DFT results

In experiments on VLi3O4 (Pmn21), the volume is 10.65 Å³/atom (diffraction). r2SCAN meta-GGA gives βII-VLi₃O₄ a volume of 10.5 Å^3/atom.

r2SCAN meta-GGA gives tetragonal Ga₂Co₅Fe(001) surface [No. 139] a workfunction of 4.50 eV.

r2SCAN meta-GGA gives orthorhombic SnGa₂MgN₄ [No. 31] a mass density of 5.59 g/cc, an energy above the lowest-energy combination of other phases of 21 meV per atom and an energy of cohesion of 4.28 eV/atom.

r2SCAN meta-GGA gives palmierite-type Nb₂Ba₃O₈(10-11) surface a surface energy σ of 0.61 J m⁻².

r2SCAN meta-GGA gives orthorhombic Ga₂Rh₅As [No. 55] a net magnetic moment μ of 0.00 μB/atom.

HSE06 hybrid DFT predicts that rhombohedral InScSe₂ [No. 166] has a calculated direct band gap of 1.45 eV and a calculated Eg (with SOC) of 0.45 eV.

r2SCAN meta-GGA gives rhombohedral Sn₃GaCo₄(10-11) surface [No. 146] a surface energy σ of 0.91 J m⁻².

Measurements on MnS2 (Pa-3) find a volume of 18.76 Å³/atom (diffraction). r2SCAN meta-GGA predicts that pyrite-type MnS₂ has a volume of 18.5 Å^3/atom.

In the lab, SnRb2Cl6 (Fm-3m) shows a formation enthalpy of -1529 kJ/mol (single crystal, 298 K). r²SCAN+rVV10 predicts that cubic SnRb₂Cl₆ [No. 225] has a ΔEf of -1.83 eV/atom.

spin-polarised G0W0@HSE06 gives monoclinic CrAlCl₆ [No. 5] an E(lowest unoccupied d) − E_CBM (G₀W₀/HSE06) of 0.00 eV.

When BiI (C2/m) is measured, the formation enthalpy is -13.33 kcal/mol (298 K). r²SCAN+rVV10 gives β-BiI a ΔEf of -0.33 eV/atom.

r²SCAN+U predicts that monoclinic Ge₂V₂O₇ [No. 15] has a rigidity modulus of 44 GPa and an E of 116 GPa.

r2SCAN meta-GGA gives Fe3Ni2 [P4/mmm] a ΔEf of -0.07 eV/atom.

r2SCAN meta-GGA gives V10Ge3Si3 [Fmm2] a mass density of 6.31 g/cc, an energy above the lowest-energy combination of other phases of 37 meV per atom, an energy of cohesion of 5.02 eV/atom and a DOS at EF of 0.39 per eV per atom.

r²SCAN+rVV10 gives MgAgAs-type PtTiGe a rigidity modulus of 68 GPa and an E of 181 GPa.

r2SCAN meta-GGA gives PtBe4Al [F-43m] a net magnetic moment μ of 0.00 μB/atom.

Measurements on BeO (P63mc) find a band gap of 10.59 eV (ground-state structure, not zinc-blende). HSE06 hybrid DFT gives wurtzite BeO [P63mc] a calculated band gap of 9.58 eV.

r²SCAN+rVV10 predicts that tetragonal Ti₄ZrPb₅O₁₅(110) surface [No. 75] has a surface energy σ of 1.08 J m⁻².

r2SCAN meta-GGA predicts that orthorhombic V₃GeN [No. 63] has a volume of 11.7 Å^3/atom.

r²SCAN+rVV10 gives monoclinic GaMgAgSe₃ [No. 8] a rigidity modulus of 15 GPa and an E of 42 GPa.

r2SCAN meta-GGA predicts that tetragonal CdAs₂ [No. 98] has a rigidity modulus of 22 GPa and an E of 56 GPa.

r2SCAN meta-GGA gives Ca3ScAl8 [R3m] a K0 of 68 GPa.

AFQMC on the volume (with the RPA's size correction) predicts that cubic GeSi₇ [No. 215] has a bulk modulus from auxiliary-field quantum Monte Carlo of 97.2 GPa, an AFQMC equilibrium volume of 20.31 Å^3/atom and a relative change in cell volume on going from DFT to auxiliary-field QMC of -0.6 %.

r²SCAN+Gutzwiller predicts that monoclinic V₂TiC₃ [No. 12] has a m*/m_band (Gutzwiller approximation) of 1.08, an electronic specific heat coefficient per formula unit (Gutzwiller approximation) of 6.9 mJ/(mol K²) and a r.m.s. on-site magnetic moment per Cartesian component at the largest-moment site (Gutzwiller method) of 1.677 μB.

r2SCAN meta-GGA predicts that tetragonal Fe₅ZrSi₃ [No. 123] has a tensile strain at maximum stress of 21 % and an ideal tensile strength along the c axis of 24.0 GPa.

derived from VASP (r²SCAN) and from the RPA on formation and cohesion (on r²SCAN's orbitals) gives CaNiIn2 [Cmcm] an absolute deviation of the functional's formation energy E_f from the RPA value of 0.073 eV/atom.

r²SCAN+rVV10 predicts that tetragonal GaInCu₂Te₄(102) surface [No. 82] has a surface energy σ of 0.52 J m⁻².

r2SCAN meta-GGA gives tetragonal Zn₂HgMgSe₄ [No. 121] a mass density of 5.55 g/cc, an energy above the lowest-energy combination of other phases of 20 meV per atom and an energy of cohesion of 2.74 eV/atom.

derived from AFQMC on cohesion (with the RPA's size correction) predicts that tetragonal AlCd₂CuTe₄ [No. 121] has a correlation energy contribution to cohesion of 1.33 eV/atom.

r²SCAN's bands with HSE06's correction to the gap (with spin-orbit coupling) predicts that sulvanite-type NbCu₃S₄ (temperature: 300, doping: 20) has a calculated signed energy gap Eg including SOC (negative for overlapping bands) of 2.57 eV.

AFQMC on cohesion (with the RPA's size correction) predicts that tetragonal Al₂TeSe₂ [No. 109] has a cohesive energy from auxiliary-field quantum Monte Carlo of 3.86 eV/atom and a relative correlation contribution to the cohesive energy of 38 %.

r²SCAN+rVV10 gives orthorhombic SnGa₂GeS₆(011) surface [No. 43] a surface energy σ of 0.32 J m⁻².